## hexagonal MoSSe (#187), -1% (0001) biaxial strain
MACE-MPA-0+D3(BJ) (machine-learned potential) results
remark: without LO-TO splitting
top zone-centre optical mode: 481 cm-1
measured: MoSSe (Janus 2H-type monolayer, P3m1): highest zone-centre phonon = 444 cm⁻¹ (monolayer, 10 K, Raman)

## hexagonal CaZn5 (#191)
PBE results
bulk modulus K: 61 GPa